Calculated properties

r2SCAN+rVV10 gives GeW17Se36 in P-6m2 a calculated energy band gap of 0.1 eV.

r2SCAN predicts that the (10-10) facet of CuSb3Zr5 in No. 193 (remark: on (10−10), next to Zr) has an energy barrier for H2 dissociation from the molecularly adsorbed state (r²SCAN) of 0.07 eV, a r2SCAN dissociative adsorption energy of H2 (adjacent fragments) of -1.17 eV and an E_TS for H2 dissociation in r2SCAN of -0.25 eV.

r2SCAN predicts that Zr5N2 in C2/c has a ΔH_f of -1.2 eV per atom.

r2SCAN+rVV10 predicts that the (112) surface of NdGaSb2 in I-42d has a surface energy σ of 0.9 J/m².

r2SCAN+rVV10 gives HgSe3Zn2 in No. 9 (remark: no self-trapped carrier was found) a hole self-trapping energy of 0.00 eV.

r2SCAN+rVV10 gives the neutral thallium vacancy (V_Tl) in Pm4Te3Tl in No. 65 (remark: 4f moments left out) a net magnetic moment of the vacancy supercell relative to the pristine supercell of 0.00 Bohr magnetons.

the study of a defect (r2SCAN, against HSE06's band edges) predicts that an antimony-for-sulfur substitution (Sb_S) in Ag2S3 in No. 43 has a ΔE_f of the defect at midgap under optimal growth conditions for its formation of 0.52 eV.

HSE06 predicts that B2Cu2SSe3 in No. 5 has a magnetization M of 0.0 μB/atom.

r2SCAN gives scheelite-type CsTcO4 in I41/a an average volume per atom of 21 Å³/atom.

r2SCAN+rVV10 predicts that Mn2Rh in Cmcm has a density of 8.57 g/cm³, an energy relative to competing phases of -29 meV atom⁻¹, an atomization energy per atom of 4.64 eV per atom and a density of states at the Fermi energy of 0.45 per eV per atom.

r2SCAN predicts that IrSiV6 in No. 200 has a shear elastic modulus of 113 GPa and a modulus of elasticity of 291 GPa.

In the lab, AgBiP2S6 (P-1) shows a band gap of 1.7 eV (powder, 295 K, diffuse reflectance). HSE06 predicts that AgBiP2S6 in No. 2 has a calculated E_g (direct) of 2.14 eV and a calculated band-gap energy (incl. SOC) of 1.56 eV.

r2SCAN+D4 predicts that Br2Gd2Se in No. 166 has an average volume per atom of 29 Å³/atom.

r2SCAN predicts that beryllium at an interstitial site (Be_i) in CoNiSi4 in No. 123 has a binding energy of an extra beryllium atom to the host lattice of -1.60 eV, a partial atomic volume of a single added Be atom of 3.1 Å^3 and a net spin moment change of the simulation cell after inserting one beryllium atom of 0.00 Bohr magnetons.

r2SCAN gives Bi2O10Se3 in No. 15 a degree of elongation of the equilibrium particle shape of 1.67, a degree of flatness of the equilibrium particle shape of 1.12, a Wulff area ratio A_{hkl}/A_total for the dominant form of 33 %, a weighted surface energy γ̄ (Wulff shape) of 0.324 J/m², an energy of formation for a particle 5 nanometres in size of -0.969 eV per atom and a Wulff crystal sphericity of 0.88.

r2SCAN+U, scaled to measurement gives triclinic CaGe2O5 a photoluminescence (PL) emission energy of divalent manganese from r2SCAN with a Hubbard U correction of 1.99 eV.

r2SCAN predicts that Nb5Sn in No. 65 has a calculated energy band gap of 0.0 eV.

r2SCAN gives the (011) facet of Bi2O5Zr in No. 62 an ionisation energy of 5.5 eV.

r2SCAN predicts that the (011) facet of AgBaTbTe3 in No. 63 has a surface energy σ of 0.4 J/m².

HSE06 with spin-orbit coupling where it matters, at 300 K gives GeN4SnZn2 in No. 31 an electron density-of-states effective mass (HSE06) of 0.17 m₀.

r2SCAN+D3 gives the (11-1) surface of AsTeSe4 in C2/m a surface energy σ of 0.3 J/m².

r2SCAN predicts that Ti7NbC8 in Fm-3m has a K_0 of 270 GPa.

r2SCAN+rVV10 gives InKSb4 in No. 62 a magnetization M of 0.0 μB/atom.

r2SCAN predicts that Cr2Si2Th in No. 139 (no spin) has an average volume per atom of 17 Å³/atom.